DFT results

Compound & Symmetry & Case & Method & Remark & Result & lab value \\
\hline
BN (boron nitride) & P3m1 & - & r2SCAN+rVV10 & - & volume 5.9 Å³ per atom & BN (F-43m): volume = 5.91 Å³/atom (diffraction) \\
Nb$_{2}$C (niobium subcarbide) & P$\bar{3}$m1 & (01$\bar{1}$1) facet & r2SCAN+rVV10 & - & work function 4.42 eV & - \\
PtNiBa$_{2}$O$_{6}$ & P2$_{1}$/m & - & r2SCAN+U & - & calculated band gap 1.38 eV & - \\
SbSi$_{3}$N$_{3}$ & P6$_{3}$mc & - & hybrid DFT (HSE06) & - & volume 14.9 Å³ per atom & - \\
Ga$_{6}$Y$_{17}$GdO$_{36}$ & Cm & - & PBE0 & the magnetic order is undecided & net moment 0.12 μB per atom & - \\
GaMnO$_{3}$ & Ibca & - & hybrid DFT (HSE06) & - & volume 10.2 Å³ per atom & - \\
Sn$_{2}$Hf$_{3}$N$_{2}$ & P$\bar{3}$m1 & - & DFT (r2SCAN) & - & calculated band gap 0.00 eV & - \\
Hg$_{2}$Pd$_{9}$Ca & R$\bar{3}$m & (0001) facet, same facet, different termination & DFT (r2SCAN) & - & surface energy 1.03 J/m² & - \\
Re3B & P63/mcm & - & DFT (r2SCAN) & - & volume 13.2 Å³ per atom & Re3B (Cmcm): volume = 12.21 Å³/atom (diffraction) \\
Sc4Zr2SiN8 & C2/m & - & DFT (r2SCAN) & - & volume 11.8 Å³ per atom & - \\
HfMgGdRb$_{3}$O$_{6}$ & C2 & - & DFT (r2SCAN) & the magnetic order is undecided & largest atomic moment 6.85 μB; magnetisation 0.43 T; lead of parallel spins over the best other order 0.0 meV per magnetic atom & - \\
HfV10O27 & P1 & - & hybrid DFT (HSE06) & - & net moment 0.00 μB per atom & - \\
Zn$_{3}$SeS$_{2}$ & Imm2 & (010) facet & DFT (r2SCAN) & - & surface energy 0.48 J/m² & - \\
Cr2(TeO3)3 & P63/m & (10-11) surface & DFT (r2SCAN) & - & ionization potential 5.62 eV & - \\
ZnZr$_{2}$C & P6$_{3}$/mmc & - & DFT (r2SCAN) & - & density 6.31 g/cm³; energy above competing phases 117 meV/atom; cohesive energy 5.69 eV/atom; states at Fermi level 0.70 per eV per atom & - \\
InGeO$_{3}$ & P$\bar{3}$1m & H in an interstitial position & a hydrogen-like model (on r2SCAN's band mass) & a hydrogen-like estimate & defect's deepest level by DD-RSH-CAM, from the nearer band edge 0.05 eV; interstitial hydrogen's donor level below the conduction-band bottom, by DD-RSH-CAM 0.05 eV & - \\
La7Cu16TaO32 & P2 & - & r2SCAN+U & - & volume 11.7 Å³ per atom & - \\
Zn$_{10}$HfY$_{3}$ & Immm & - & DFT (r2SCAN) & - & energy of formation -0.35 eV per atom & - \\
Cs3YF6 & Ia-3 & (201) surface & r2SCAN+rVV10 & - & surface energy 0.37 J/m² & - \\
zinc-blende carborundum & - & - & derived from VASP (r2SCAN), and from the RPA on the lowest face (on RPBE's orbitals, with r2SCAN's relaxation) & - & Griffith toughness by the RPA 1.77 MPa √m & - \\
Zr$_{3}$HfO$_{8}$ & I$\bar{4}$2m & - & DFT (r2SCAN) & without LO-TO splitting & top optical phonon 708 cm⁻¹ & - \\
Au$_{11}$PtTa$_{4}$Ti$_{8}$C$_{8}$ & R$\bar{3}$m & (0001) facet, slab: large & the study of adsorption in BEEF-vdW (on RPBE's structures) & - & spread of the adsorption energy of H over BEEF-vdW's ensemble 0.13 eV; spread of the adsorption energy of OH over BEEF-vdW's ensemble 0.21 eV; spread of the adsorption energy of H less that of OH over BEEF-vdW's ensemble 0.25 eV & - \\
Mo$_{5}$N$_{6}$ & P6$_{3}$/mcm & (10$\bar{1}$3) facet & DFT (r2SCAN) & - & surface energy 2.02 J/m² & - \\
Pd$_{3}$Sc & P6$_{3}$/mmc & - & DFT (r2SCAN) & - & energy of formation -0.85 eV per atom & - \\
Pd$_{2}$B & P$\bar{3}$m1 & - & DFT (r2SCAN) & - & energy of formation -0.18 eV per atom & - \\
SrLi$_{2}$O$_{2}$ & Pnma & - & DFT (r2SCAN) & - & energy of formation -2.29 eV per atom & - \\
Ti2NbWC4 & P63/mmc & - & DFT (r2SCAN) & - & net moment 0.00 μB per atom & - \\
ZrTl & Cmcm & - & DFT (r2SCAN) & - & net moment 0.00 μB per atom & - \\
MgTe & Pm-3n & - & DFT (r2SCAN) & - & energy of formation -0.95 eV per atom & MgTe (wurtzite, P63mc): formation enthalpy = -209.3 kJ/mol (298 K) \\
Hf$_{6}$Ba$_{8}$O$_{19}$ & P4/mmm & - & DFT (r2SCAN) & - & bulk modulus 127 GPa & - \\
Ta2Se & P4/nmm & - & r2SCAN+rVV10 & - & density 12.94 g/cm³; cohesive energy 7.00 eV/atom; states at Fermi level 0.621 per eV per atom & - \\
AgCd$_{4}$AlB$_{4}$F$_{28}$ & P$\bar{1}$ & - & r2SCAN+rVV10 & - & net moment 0.00 μB per atom & - \\